DFT results

Compound & Symmetry & System & Method & Remark & Result & observed \\
\hline
CMo3N3Ti & Pm-3m & - & HSEsol & without LO-TO splitting & ω_max(Γ) 552 cm^-1 & - \\
AgAuBa2Se2Te4Y2 & Amm2 & - & DFT (PBEsol) & - & isotropic aggregate V_S 1.926 km/s; θ_D from the mean sound velocity 208.2 K & - \\
GeHfO4 & Pmn21 & - & HISS+SOC & - & theoretical E_gap 4.99 eV & - \\
Au2PtY & I4/mmm & - & r²SCAN+SOC & - & mean density of states in a window of roughly ±0.2 eV centred on E_F 0.364 states/eV per atom; Fermi-surface average of v_F 6.041 10⁵ m/s & - \\
As2La3Te & Immm & - & LAK & doubtful: it includes the strain energy of another functional's geometry & formation energy per atom -1.77 eV/atom & - \\
N2SrTa & R-3m & constrained to the CaTaN2 lattice & hybrid DFT (HSE06) & - & theoretical E_gap 0.00 eV & - \\
BiK2Mg2Sb & P4mm & - & DFT (PBEsol) & doubtful & direction-averaged hole mass m_h (harmonic mean) 0.479 m_e & - \\
NbSi6W2 & Fmmm & - & DFT (r2SCAN) & - & mean density of states in a window of roughly ±0.2 eV centred on E_F 0.256 states/eV per atom & - \\
SnSi3Ge4 & P3m1 & at 1 GPa & CHGNet 0.3.0 (machine-learned potential) & - & lowest optical-branch frequency at the BZ center (negative for an imaginary mode) 30.84 cm^-1 & - \\
NaCl-type MgSe & - & - & DFT-LDA & - & volume 19.6 Å^3/atom & - \\
FeO6Y2Zn & R-3 & constrained to the La2FeZnO6 lattice & PBEsol+SOC & - & mean density of states in a window of roughly ±0.2 eV centred on E_F 0.600 states/eV per atom; largest single-site spin moment (m_max) 1.738 Bohr magnetons; magnitude of the largest atomic orbital magnetic moment 0.113 Bohr magnetons & - \\
LaTlSe2 & R-3m & - & LDA (VWN) & - & direction-averaged hole mass m_h (harmonic mean) 0.321 m_e & - \\
Au2SrZn & R-3m & - & HSE03+SOC & - & theoretical E_gap 0.00 eV & - \\
Cu3S3TaTe & R3m & under +3.38% shear between [0001] and [1-100] & DFT-LDA & - & theoretical E_gap 1.38 eV & - \\
TaTiSi2 & Amm2 & - & PET-MAD-S 1.6 (machine-learned potential) & - & Hill-averaged shear modulus G_H 105.6 GPa; Hill Young's modulus E_H 261.9 GPa; VRH Poisson's ratio 0.240; speed of sound (longitudinal, polycrystalline) 6.215 km/s; isotropic aggregate V_S 3.634 km/s; θ_D from the mean sound velocity 488.7 K & - \\
rock-salt GaN & - & biaxially strained by +3% in the (110) plane & GFN1-xTB (tight binding) & without LO-TO splitting & ω_max(Γ) 93 cm^-1 & unstrained GaN (F-43m): highest zone-centre phonon 552 cm⁻¹ \\
Zr2ZnN & C2/m & - & DFT (r2SCAN) & - & mean density of states in a window of roughly ±0.4 eV centred on E_F 0.440 states/eV per atom; highest zone-center phonon frequency of the computed cell 506.7 cm^-1 & - \\
Al3As6Ga2In & P3m1 & biaxially strained by +1.5% in the (0001) plane & hybrid DFT (HSE06) & - & theoretical E_gap 1.18 eV & - \\
Bi2O2Se & I4/mmm & biaxially strained by +2% in the (100) plane & HISS & - & theoretical E_gap 1.31 eV & - \\
alpha-PbO2-type SnO2 & Pbcn & +0.8% biaxial strain in the (001) plane & DFT (PBEsol) & doubtful & mean electronic dielectric constant ε_∞ 4.894; long-wavelength index of refraction (isotropic average) 2.212 & unstrained SnO2 (P42/mnm): refractive index 1.997 (at 589 nm); unstrained SnO2 (rutile, P42/mnm): electronic permittivity 4 \\
OsRe7 & P-6m2 & - & DFT (r2SCAN) & - & mean density of states in a window of roughly ±0.4 eV centred on E_F 0.759 states/eV per atom; Hill-averaged shear modulus G_H 196.3 GPa; Hill Young's modulus E_H 506.5 GPa; highest zone-center phonon frequency of the computed cell 206.4 cm^-1; enthalpy of mixing ΔH_mix with respect to pure P63/mmc rhenium and P63/mmc osmium -32.95 meV atom⁻¹; VRH Poisson's ratio 0.290 & - \\
Y3N2 & R-3m & - & DFT (r2SCAN) & - & volume 18.5 Å^3/atom & - \\
Ge2MgPtY & I-4m2 & - & DFT (PBEsol) & - & crystal density 8.219 g/cm³; average nearest-neighbor distance ⟨d_NN⟩ 2.612 Å; lattice constant a 4.062 Å; lattice parameter c 11.11 Å; average of the 16 shortest interatomic distances from the Y site 3.277 Å & - \\
LaO4Sb & I41/a & - & DFT (PBEsol) & - & single-crystal elastic constant C13 76.36 GPa; single-crystal elastic constant C33 167.5 GPa; single-crystal elastic constant C44 33.78 GPa; VRH Poisson's ratio 0.386; speed of sound (longitudinal, polycrystalline) 5.035 km/s; isotropic aggregate V_S 2.167 km/s & - \\
ZrCu2Ga2 & I4/mmm & - & hybrid DFT (HSE06) & - & bulk modulus K 123 GPa & - \\
LaAgTe & P4/nmm & - & hybrid DFT (HSE06) & - & formation energy per atom -1.04 eV/atom & - \\
Hg3SSe2 & Imm2 & - & DFT (r2SCAN) & without LO-TO splitting & ω_max(Γ) 245 cm^-1 & - \\
Li2MgSnTe4 & I-4 & - & rev-vdW-DF2 & - & direction-averaged hole mass m_h (harmonic mean) 0.397 m_e & - \\
As6Hf4PbSi & I-42m & - & DFT (r2SCAN) & - & volume 19.5 Å^3/atom & - \\
FeO2 & P42nm & +1.6% uniaxial strain along [100] & hybrid DFT (HSE06) & - & largest single-site spin moment (m_max) 1.881 Bohr magnetons & - \\
Mn4ScTi & F-43m & biaxially strained by -1% in the (111) plane & DFT (PBEsol) & - & lattice constant a 6.731 Å; crystal density 6.810 g/cm³; average nearest-neighbor distance ⟨d_NN⟩ 2.500 Å; minimum distance from Ti to its nearest neighbors 2.773 Å; longest Ti bond length in the first coordination shell 2.949 Å; strain perpendicular to the (111) plane 1.297 % & - \\
Hg3Mg2S4Se & R3m & - & DFT (PBEsol) & - & lowest optical-branch frequency at the BZ center (negative for an imaginary mode) 17.90 cm^-1 & - \\